First-principles data

Compound & Symmetry & measured & Method & Result \\
\hline
alpha-potassium hydrogen fluoride & I4/mcm, #140 & bulk modulus = 25.1 GPa (powder) & r²SCAN & compression modulus 32 GPa \\
TlPd$_{4}$Sb$_{2}$As & Imm2, #44 & - & r²SCAN & absorption cross section per unit volume of a small sphere in water from 400 to 700 nm 21 μm²/μm³; absorption cross section per unit volume of a small sphere in water from 700 to 1350 nm 4.1 μm²/μm³ \\